MACE-MPA-0 (machine-learned potential) predicts that rhombohedral CoPtSi₄ (space group No. 166) (remark: without LO-TO splitting) has a highest optical phonon frequency at Γ of 366 cm⁻¹.

DFT (PBEsol) predicts that monoclinic Ga₄Al₄N₇As (space group No. 8) has a mean distance d_avg of the 4 nearest atoms from the As site of 2.284 angstrom.

GW (G0W0 from PBE) predicts that cubic GeC₇ (space group No. 215) has a calculated lowest direct band-gap energy E_dir of 3.545 eV.

GFN1-xTB (tight binding) predicts that cubic Al₄As₃P (space group No. 215) (remark: without LO-TO splitting) has a highest optical phonon frequency at Γ of 387 cm⁻¹.

LDA+SOC predicts that hexagonal LiPb (space group No. 187) (remark: doubtful) has an average v_F of 10.06 10⁵ m/s.

GFN1-xTB (tight binding) predicts that zinc-blende CuCl (uniaxial ε_[110] = +4.5%, ε_⊥ = 0) has an elastic strain energy of 10.52 meV/atom and a uniaxial stress (tension positive) of 3.548 GPa.

PBE+D3(BJ) gives gamma-Si₃N₄ (space group No. 227) an enthalpy of formation of -1.1 eV per atom. In experiments on it, the formation enthalpy is -776 kJ/mol (powder, oxide melt drop solution calorimetry).

DFT (PBEsol) predicts that monoclinic Ba₂PbGeF₁₂ (space group No. 12) (-1.5% strain applied along the [010] axis) has a calculated band-gap energy of 3.3 eV.

Tersoff (force field) predicts that zinc-blende SiGe (+1.6% (110) biaxial strain, out-of-plane dimension fixed) has a lowest zone-centre optic mode frequency (negative when imaginary) of 424.9 cm⁻¹.

GFN1-xTB (tight binding) gives 2H-SiC (space group P63mc) (+2.4% biaxial strain in the (10-10) plane) a lowest zone-centre optic mode frequency (negative when imaginary) of 236.6 cm⁻¹.

DFT (PBE) gives tetragonal GaAlSb₂ (space group No. 115) a harmonic average of the effective mass of holes over crystal directions of 0.067 m_e.

optB86b-vdW predicts that Sb4S3Te3 (space group C2/m) (+2% biaxial strain in the (001) plane) has an atomic volume of 30 Å³ per atom.

PET-OMAD-S+D3(BJ) (machine-learned potential) predicts that Al2TeSe (space group R3m) (on the lattice of Ga2TeSe) (remark: without LO-TO splitting) has a highest optical phonon frequency at Γ of 450 cm⁻¹.

DFT-LDA predicts that tetragonal Hf₂ZrTiS₈ (space group No. 111) (under 7.5 GPa pressure) has a calculated band-gap energy of 0.4 eV.

PET-OMAD-S (machine-learned potential) predicts that monoclinic Pt₂Ru₂GeSi₃ (space group No. 6) has an atomic volume of 14 Å³ per atom.

PET-OMat-S+D3(BJ) (machine-learned potential) gives rhombohedral Al₂AsSb (space group No. 160) a bulk elastic modulus of 61 GPa.